Computed values

According to DFT (PBEsol), a hexagonal CaGe2LaNi4(11-20) slab (P-6m2) (10.2 Å thick layer) has an average DOS within approximately ±0.2 eV of the Fermi level of 0.717 states/eV per atom. According to DFT (r2SCAN), an orthorhombic O4PdPtRb2(010) slab (Amm2) (12.1 Å thick layer) has a workfunction of 3.71 eV. At the DFT (r2SCAN) level, a trigonal Cl6CsInZn(11-20) slab (P312) (12.9 Å thick layer) shows an ionization energy of 7.58 eV. At the hybrid DFT (HSE06) level, half-Heusler LiMgN shows a calculated bandgap energy of 3.54 eV. As measured, LiMgN (alloy, Fm-3m) has a band gap of 3.2 eV (photoacoustic spectroscopy). According to DFT (PBEsol), tetragonal FeMnSi2Y (I-4m2) has a S-wave velocity of the polycrystalline material of 3.800 km s⁻¹ and a θD from elastic constants of 512.1 K. According to DFT (r2SCAN), S substituting for Se (site 2 of 5) in Cd5ZnSe5Te (P1) (1 in 10) has a unit cell dimension a of 4.327 Å, a unit-cell edge length b of 7.057 Å, a c of 11.41 Å, an avg. dopant–NN distance (4 neighbors) of 2.521 Å and a ΔV_atom/V_atom of -1.089 %. At the AM05 level, manganese incorporated on the gold sublattice (Mn_Au) in tetragonal Au2Nb3 (I4/mmm) (1 of 10 replaced) shows an average DOS within approximately ±0.4 eV of the Fermi level of 0.729 states/eV per atom, a spin polarization near EF of -7.78 %, a total spin moment ms of the cell of 3.235 Bohr magnetons and a maximum site-projected spin moment of 3.105 Bohr magnetons. At the BEEF-vdW level, a neutral Pd antisite on the U site in Al3 Pd2 U1 (P6/mmm) (36-atom supercell, referenced to the pure elements) (remark: not the ground state; doubtful: it includes the strain energy of another functional's geometry) shows a formation energy of 1.03 eV. According to hybrid DFT (HSE06), a trigonal Al3As4In(11-20) slab (P3m1) (8.2 Å thick layer) has an ionization energy of 5.81 eV. According to PET-OMat-S (machine-learned potential), orthorhombic IrNiPtRuSi4 (Ima2) has a volume of 13.4 Å^3/atom. According to DFT (PBEsol), a two-dimensional (2D) nanosheet of HfS2Se2V has an average DOS within approximately ±0.4 eV of the Fermi level of 0.490 states/eV per atom, a spin polarization near EF of 59.27 % and a maximum site-projected spin moment of 0.990 Bohr magnetons. According to DFT (PBEsol), a tetragonal NpPd2Si2(100) slab (I4/mmm) (6.0 Å thick layer) (remark: not the ground state) has a magnetic moment per atom of 0.84 μB/atom. According to DFT-LDA, a cubic CoH6LiNa2(110) slab (Fm-3m) (9.9 Å thick layer) (remark: doubtful: it includes the strain energy of another functional's geometry) has a surface energy γ of 0.73 J/m². According to DFT (PBEsol), the (100) surface of TaRh2Zn (I4/mmm) (8.1 Å film) has a surface energy γ of 2.62 J/m². At the hybrid DFT (HSE06) level, the (010) surface of InBiS2 (C2/m) (3.7 Å film) shows a CBM depth below vacuum of 4.55 eV. At the HISS level, the (100) surface of Li2MnTeO6 (C2) (4.7 Å film) shows a CBM depth below vacuum of 4.18 eV. At the MACE-MPA-0 (machine-learned potential) level, monoclinic Hf2Se5SnTe (Cm) (remark: doubtful: it includes the strain energy of another functional's geometry) shows a heat of formation of -0.94 eV/atom. At the hybrid DFT (HSE06) level, the neutral calcium vacancy (V_Ca) in tetragonal Ca2Pt3Si4Ti (P-4m2) (30-atom host supercell) shows an average DOS within approximately ±0.4 eV of the Fermi level of 0.410 states/eV per atom. At the DFT (r2SCAN) level, the neutral iridium vacancy (V_Ir) (site 1 of 2) in hexagonal BaIr (P6_3/mmc) (32-atom host supercell) shows a mean outward displacement of first-shell atoms from the defect site of 0.194 Å and a displacement d_max of the most displaced host atom of 0.194 Å. According to DFT (PBEsol), iridium incorporated on the silicon sublattice (Ir_Si) in hexagonal Bi2O9Si3 (P6_3/m) (1 of 6 replaced) has a total spin moment ms of the cell of 1 Bohr magnetons and a maximum site-projected spin moment of 0.394 Bohr magnetons. At the vdW-DF2 level, monoclinic Hg2Se3Te2Zn3 (Cm) shows a heat of formation of -0.37 eV/atom. According to r2SCAN+rVV10, Ni substituting for Ga in CuHg2GaSe4 (I-4) (1 in 5) has a substitutional energy of 1.57 eV. According to DFT (r2SCAN), a neutral rhodium interstitial (Rh_i) in cubic Ge6Lu4Rh7 (Im-3m) (34-atom host supercell) has an average DOS within approximately ±0.4 eV of the Fermi level of 0.407 states/eV per atom. According to hybrid DFT (HSE06), CsKIn2F6 (R3) has a calculated bandgap energy of 4.35 eV. According to DFT (r2SCAN), rhombohedral CN4NbZr4 (R3m) has a unit cell dimension a of 3.242 Å and a c of 39.47 Å. According to DFT (r2SCAN), α-IrLi2O3 (C2/m) has a unit cell dimension a of 5.273 Å, a unit-cell edge length b of 8.406 Å and a c of 5.161 Å. Measurements on it find a = 5.17, b = 8.937, c = 5.123 Å (powder XRD, on the paper's own axes). According to HSE03, orthorhombic Ni2PPd (Cmcm) has a calculated bandgap energy of 0.00 eV. According to DFT-LDA, a tetragonal CrMoW(100) slab (P4/nmm) (7.6 Å thick layer) has an average DOS within approximately ±0.2 eV of the Fermi level of 0.984 states/eV per atom. At the DFT (r2SCAN) level, an orthorhombic HgP2(100) slab (Pna2_1) (4.9 Å thick layer) shows an ionization energy of 4.99 eV. According to LDA+SOC, the (11-20) surface of U2PN2 (P-3m1) (3.7 Å film) (remark: doubtful: the cells may be in different spin or electronic states, so their differences needn't come from the stated change) has a magnetic moment per atom of 0.39 μB/atom. At the DFT (r2SCAN) level, monoclinic F5PdSr (C2/c) (remark: doubtful: a missing or small moment may come from starting with too little spin, or none) shows a unit cell dimension a of 9.558 Å, a unit-cell edge length b of 6.539 Å and a c of 8.416 Å. According to WC, tetragonal Ag2CdInLa (P4/mmm) has a calculated bandgap energy of 0.00 eV.